r2SCAN+rVV10 predicts that SmScO<sub>3</sub> in Pnma, No. 62 (remark: 4f levels left out) has a calculated band gap of 5.0 eV. Measurements on SmScO3 (Pnma) find a band gap of 5.55 eV (film, ellipsometry).
r2SCAN meta-GGA predicts that Ag<sub>2</sub>(NO<sub>3</sub>)Br in Pnma, No. 62 has a volume of 16 Å³ per atom. Experiment gives Ag2(NO3)Br (Pnma) a volume of 16.09 Å³/atom (diffraction).
HSE06 hybrid DFT gives CsLaW2O8 in C2/c a formation energy of -2.6 eV per atom.
r2SCAN meta-GGA gives Cd<sub>31</sub>RuSe<sub>32</sub> in P1, No. 1 a net magnetic moment of 0.0 μB per atom.
r2SCAN meta-GGA gives BaPdS<sub>2</sub> in Cmcm, No. 63 a bulk modulus of 45 GPa.
r2SCAN meta-GGA gives the (110) La<sub>3</sub>InTe<sub>6</sub> surface in Pnnm, No. 58 (remark: may be polar) a surface energy of 0.5 J/m².
HSEsol gives Rb<sub>16</sub>K<sub>7</sub>AgRh<sub>8</sub>Cl<sub>48</sub> in P-3m1, No. 164 a density of 2.80 g/cm³ and an energy above competing phases of 7 meV/atom.
HSE06, as a correction to r2SCAN+rVV10 predicts that the (0001) SrGa<sub>2</sub>Sb<sub>2</sub>O<sub>7</sub> surface in R32, No. 155 (remark: about 1.9 eV more on a face of like energy) has an ionisation energy by HSE06 of 5.23 eV and an electron affinity by HSE06 of 0.96 eV.
r2SCAN+rVV10 gives Ba<sub>2</sub>PdGa in R3m, No. 160 (remark: the magnetic order is undecided) a largest atomic moment of 0.07 μB, a magnetisation of 0.06 T and a size of the spin polarisation at Fermi level of 43 %.
r2SCAN meta-GGA predicts that the (210) Ta<sub>3</sub>Re surface in Fm-3m, No. 225 has a work function of 4.2 eV.
G0W0@r2SCAN (with r2SCAN's spin-orbit coupling added) predicts that BaAg2SiS4 in I222 has a calculated least direct gap by G0W0 with spin-orbit coupling of 2.63 eV and a calculated excess of the least direct gap over the band gap by G0W0 with spin-orbit coupling of 0.47 eV.
r2SCAN+rVV10 predicts that KHoTe<sub>2</sub> in R-3m, No. 166 has a density of 5.53 g/cm³ and an energy above competing phases of -157 meV/atom.
r2SCAN+D4 gives Bi<sub>7</sub>Ge<sub>8</sub>SbTe<sub>20</sub> in P3m1, No. 156 a formation energy of -0.1 eV per atom.
DFT (PBEsol) gives Ti<sub>2</sub>PtN in Cmcm, No. 63 a density of 10.22 g/cm³, an energy above competing phases of 9 meV/atom and a states at Fermi level of 0.46 per eV per atom.
G0W0@r2SCAN gives Ti<sub>7</sub>SnO<sub>16</sub> in P1, No. 1 (start: r²SCAN) a least direct gap by G0W0 from r2SCAN of 4.21 eV and an excess of the least direct gap over the band gap by G0W0 from r2SCAN of 0.00 eV.
r2SCAN with the RPA's correction gives a neutral Pd vacancy in Pd3Zn in I4/mmm an energy of a vacancy of Pd with the RPA's correction of 1.24 eV.